Computed values

Within rVV10, SmYO2Br2 (Imma) (-1% biaxial strain in the (001) plane) is found to have a net magnetic moment of 0.8 μB per atom.
Within AM05, ordered Hf$_{0.5}$Zr$_{0.5}$Mn$_{2}$ (F$\bar{4}$3m) is found to have a net magnetic moment of 0.5 μB per atom.
Within HISS, Fe$_{3}$PdB$_{2}$ (Fmm2) is found to have a net magnetic moment of 1.4 μB per atom.
cubic strontium ferrate(IV) (+1.5% strain applied along the [001] axis) was studied in LDA+U, where its net magnetic moment equals 0.8 μB per atom. In the lab, unstrained SrFeO3 (Pm-3m) shows a saturation moment per atom of 0.7 μB (in a saturating field, 4 K, pulsed-field magnetization along [111]).
Hf2VSSe5 (P3m1) (on the lattice of Hf2SnSSe5) was studied in DFT-PBEsol, where its net magnetic moment equals 0.1 μB per atom.
TiAu$_{2}$ (I4/mmm) (ε$_{biax}$ = +1.2% in the (100) plane) was studied in AM05, where its net magnetic moment equals 0.1 μB per atom.
GdYBi (I4/mmm) was studied in HISS, where its net magnetic moment equals 2.9 μB per atom.
Ti$_{2}$CrN (P$\bar{3}$m1) was studied in AM05, where its net magnetic moment equals 0.0 μB per atom.